Simulation summary

Crystal	Symmetry	Case	Functional	Remark	Calculated band gap [eV]	measured
hexagonal lanthanum oxysulfide	-	+1.5% biaxial strain in the (0001) plane	HSE06@PBE	-	4.46	-
cubic Mo₃Ir	Pm3̄n, cubic	on the lattice of Nb3Ir	DFT (PBEsol)	-	0.00	unstrained Mo3Ir (Pm-3n): band gap 0 eV (a metal, no gap)
tetragonal Al₂SbP	P4̄m2, tetragonal	-	GW (G0W0@PBE)	-	1.16	-
Li2CN2	I4/mmm	-	hybrid DFT (HSE06)	-	4.92	-
w-aluminum nitride	-	-	hybrid DFT (HSE06)	-	5.54	band gap 6.2 eV (2H, direct)
Cd2HgSSe2	I-4m2	-	HSE06@PBE	-	0.93	-
hexagonal CrC₂	P6₂22, hexagonal	-	DFT-LDA	-	0.00	-
trigonal InAlP₂	P3m1, trigonal	-3% biaxial strain in the (0001) plane	GW (G0W0@PBE)	-	1.84	Al0.5In0.5P (alloy, F-43m): smallest direct gap 2.69 eV (film, 5 K)
tetragonal TiSiC₂	P4̄m2, tetragonal	-	DFT (PBEsol)	-	0.22	-
tetragonal Cu₂AlInTe₄	I4̄, tetragonal	-	DFT-LDA	-	0.54	-
rhombohedral sodium bifluoride (NaHF₂)	R3̄m, rhombohedral	-	DFT (PBEsol)	-	6.90	-
rhombohedral aluminum carbide	-	+2.25% uniaxial strain along [0001], other dimensions held	hybrid DFT (HSE06)	-	2.11	unstrained Al4C3 (R-3m): band gap 2.3 eV (single crystal, optical absorption)
rhombohedral NaYSe₂	R3̄m, rhombohedral	-1.6% biaxial strain in the (0001) plane	HSE06@PBE	-	2.62	-
K2Te	Fm-3m	at 3 GPa	HSE06@PBE	-	3.33	-
cubic Mo₃TiN₄	Pm3̄m, cubic	on the lattice of Hf3TiN4	DFT (PBEsol)	-	0.00	-
B2 cesium iodide	-	-	DFT (PBEsol)	-	3.85	band gap 6.2 eV
Al2S3	Cc	-	HSE06@PBE	-	3.96	Al2S3 (wurtzite): band gap 4.1 eV (298 K)
rhombohedral germanium monosulfide (GeS)	R3m, rhombohedral	-	GW (G0W0@PBE)	doubtful: the step to a band edge, which was taken from another method's bands, may not hold here	0.24	GeS (orthorhombic layered alpha-GeS, Pnma): band gap 1.56 eV (300 K, optical absorption)
tetragonal K₂IBr	P4/mmm, tetragonal	-	HSE06@PBE	-	5.10	-
hcp rhenium	-	at 7.5 GPa	DFT (r2SCAN)	-	0.00	Re (P63/mmc) at ambient pressure: band gap 0 eV (a metal, no gap)
rhombohedral lanthanum aluminate	R3̄c, rhombohedral	at 4 GPa	HSE06@PBE	-	5.87	LaAlO3 (R-3c) at ambient pressure: band gap 5.6 eV (single crystal, optical measurement)
trigonal ScAgSe₂	P3̄m1, trigonal	+1.5% biaxial strain in the (0001) plane, other dimensions held	B3LYP	-	1.83	-
L12 ScPt₃	Pm3̄m, cubic	-	LDA (VWN)	-	0.00	-
cubic calcium fluoride (CaF₂)	Fm3̄m, cubic	+2% biaxial strain in the (111) plane	GW (G0W0@PBE)	-	10.47	unstrained CaF2 (Fm-3m): band gap 12.6 eV